Al5GaAs4Sb2 in #1
functional: DFT (PBE)
theoretical E_gap: 0.85 eV

In8Te3Se3S2 in #6
functional: HSE06@PBE
theoretical E_gap: 0.90 eV

Bi2S3, isolated sheet
functional: HSE06 hybrid DFT
theoretical E_gap: 1.72 eV

GaAlO3 in #8, under biaxial strain of -0.5% in the (001) plane
functional: PBE+D3(BJ)
theoretical E_gap: 2.99 eV
experiment: GaAlO3 (alloy, R-3c): band gap = 6.45 eV (film, XPS energy-loss onset)

W2MoS5Se, isolated sheet
functional: GFN1-xTB (tight binding)
theoretical E_gap: 1.84 eV

MoTaS2Se2 in #156, keeping the MoReS2Se2 lattice
functional: DFT (PBEsol)
theoretical E_gap: 0.00 eV

BiLaO3 in #161
functional: DFT (PBE)
theoretical E_gap: 3.25 eV

rutile SnO2, rutile-type starting structure
functional: DFT (PBEsol)
theoretical E_gap: 0.92 eV
experiment: band gap = 3.8 eV (rutile, powder, UV-vis-NIR diffuse reflectance)

Si5C3Ge2 in #160, [0001]–[1-100] shear strain: +3.38%
functional: DFT (PBEsol)
theoretical E_gap: 0.00 eV

NiPS3 in C2/m, +1% biaxial strain in the (001) plane, other dimensions held
functional: rev-vdW-DF2
theoretical E_gap: 0.38 eV
experiment: unstrained NiPS3 (monoclinic, C2/m): band gap = 1.6 eV (approximate)

GeO2 in #139
functional: DFT (PBEsol)
theoretical E_gap: 2.94 eV
experiment: GeO2 (rutile, P42/mnm): band gap = 4.6 eV (single crystal, spectroscopic ellipsometry)

Ba2YNbO6 in P4/mmm, P4/mmm order with 33% unlike pairs
functional: HSE06@PBE
theoretical E_gap: 2.37 eV
experiment: Ba2YNbO6 (Fm-3m): band gap = 3.8 eV (powder, diffuse reflectance)

CuTe in P63mc
functional: DFT-LDA
theoretical E_gap: 0.00 eV

TiVO4, isolated sheet, biaxial strain ε_∥ = -0.8%
functional: DFT (PBEsol)
theoretical E_gap: 0.00 eV

Mo4S3Se2Te3 in P3m1
functional: r2SCAN meta-GGA
remark: doubtful: the gap is so narrow that the bands may be crossed or inverted
theoretical E_gap: 0.10 eV

quartz-type BPO4, under biaxial strain of +1% in the (0001) plane
functional: DFT (PBEsol)
theoretical E_gap: 6.98 eV